Q: What does DFT-PBEsol give for Ga2AlP2Bi [Imm2]?
A: The density is 5.162 g/cm³, the mean distance to the nearest neighbour is 2.417 Å, the lattice constant a is 4.038 Å, the lattice constant b is 12.14 Å, the lattice constant c is 5.739 Å and the mean distance from the Bi site to its 4 nearest neighbours is 2.686 Å.

Q: What does DFT-r2SCAN give for Ba2HgSOBr2 [Cm] (remark: doubtful: the cell and its end members may not have kept one structure)?
A: The energy of mixing from Ba2HgO2Br2 and Ba2HgS2Br2 in the C2/m structure is 40.51 meV/atom.

Q: What does rev-vdW-DF2 give for InSnSb [P3m1] (+1.5% axial strain in the [0001] direction) (remark: doubtful)?
A: The energy relative to the unstrained cell is 0.803 meV/atom.

Q: What does DFT-r2SCAN give for In2GaAsPSb [Cm]?
A: The lowest optical phonon at the zone centre (negative if imaginary) is 50.01 cm⁻¹.

Task: estimate the PET-OMat-S (machine-learned potential) result for AgCu2Sn [I-4m2].
Answer: volume 16.2 Å³/atom

Task: estimate the DFT (LDA) result for NiAs-type SnCu [P63/mmc].
Answer: volume 17.8 Å³/atom
Experiment gives it a volume of 19.33 Å³/atom (diffraction).

Task: estimate the r²SCAN+SOC result for Ta (elemental tantalum) [Im-3m] (+2.4% axial strain in the [111] direction).
Answer: density of states within about 0.2 eV of the Fermi level 1.349 states/eV per atom, mean Fermi velocity 5.740 10⁵ m/s, Drude plasma energy (mean over directions) 8.591 eV, Drude plasma energy (in the basal plane) 8.584 eV, Drude plasma energy (along c) 8.604 eV and resistivity times mean free path, ρλ (mean over directions) 4.382 10⁻¹⁶ Ω m²
As measured, unstrained Ta (Im-3m) has a plasma energy of 7.2 eV (295 K, Drude fit) and a plasma energy of 6.2 eV.

Q: What does DFT (LDA) give for CsGeSbCl6 [P312]?
A: The energy of formation is -1.26 eV/atom.